Benchmark for TiSnSb (Fddd)

Volume
- calculated, PBEsol: 21.15 Å³/atom
- calculated, r2SCAN+rVV10: 21.56 Å³/atom
- calculated, r²SCAN: 21.82 Å³/atom
- calculated, PBE: 22.11 Å³/atom
- calculated, r2SCAN+D3(BJ)-ATM: 21.5 Å³/atom
- calculated, PET-OMAD-S (machine-learned potential): 21.14 Å³/atom
- expt.: 21.56 Å³/atom (diffraction)